Computed values

Task: estimate the r²SCAN result for MoReB2 (I41md).
Answer: density 12.45 g/cm3, E_compound − E_competing phases 143 meV atom⁻¹, E_coh 6.69 eV/atom and electronic density of states at the Fermi level N(EF) 0.58 per eV per atom

Q: What does r2SCAN+rVV10 give for rhombohedral CsGe4(SeH)3Se7 (R3, No. 146)?
A: The cell volume per atom is 31.0 Å³/atom.

Task: estimate the HSE06 result for parascandolaite (KMgF3).
Answer: net magnetic moment μ 0.00 Bohr magnetons per atom

Q: What does r2SCAN with independent particles and HSE06's gap give for orthorhombic Li4SiS4 (Pnma, No. 62)?
A: The IPA optical dielectric constant is 4.04, the Abbe number Vd is 26.8, the spread in the absorption edge across light polarizations is 0.29 eV and the α(589 nm) is 0.00 per μm.

Task: estimate the r²SCAN result for cubic KSrIrH6 (F-43m, No. 216).
Answer: net magnetic moment μ 0.00 Bohr magnetons per atom

Q: What does r²SCAN give for tetragonal Ac2Th2O6Te (P4/nmm, No. 129)?
A: The CBM effective mass is 0.93 m₀.

In the lab, Sn2P2Se6 (P21/c) shows a volume of 25.23 Å³/atom (diffraction).
Task: estimate the r2SCAN+rVV10 result for rhombohedral Sn2P2Se6 (R-3, No. 148).
Answer: cell volume per atom 27.3 Å³/atom

Task: estimate the a learned potential, at 300 K with vibrations, on a structure that the potential relaxed and DFT didn't result for cubic Cs2RbAlF6 (Fm-3m, No. 225).
Answer: V(300 K) from an ML potential including phonons 18.46 Å³/atom

Task: estimate the r²SCAN result for tetragonal Nb2Ir2SnSb (P-4m2, No. 115).
Answer: theoretical electronic band gap 0.00 eV

In the lab, TeO2 (P41212) shows a formation enthalpy of -322.7 kJ/mol.
Q: What does r2SCAN+D4 give for TeO2 (P21/c)?
A: The formation enthalpy is -1.05 eV/atom.

Q: What does r2SCAN, from the optical spectrum give for SrAuSi3 (I4mm)?
A: The Drude plasma frequency is 5.13 eV.

Task: estimate the r²SCAN result for Sr2CoH4 (I4/mmm).
Answer: cell volume per atom 14.4 Å³/atom

As measured, Mo3Pt (Pm-3n) has a volume of 15.50 Å³/atom (diffraction).
Task: estimate the r²SCAN result for monoclinic Mo3Pt (P2_1/m, No. 11).
Answer: cell volume per atom 15.5 Å³/atom

Experiment gives LiH2PO2 (C2/m) a volume of 12.86 Å³/atom (293 K, diffraction).
Q: What does r2SCAN+D4 give for monoclinic LiH2PO2 (C2/m, No. 12)?
A: The cell volume per atom is 12.3 Å³/atom.

Task: estimate the r2SCAN+rVV10 result for monoclinic IrIBr2 (C2/m, No. 12).
Answer: cell volume per atom 28.3 Å³/atom

Task: estimate the HSE06 result for monoclinic Li2BiSbO6 (C2, No. 5).
Answer: theoretical electronic band gap 3.20 eV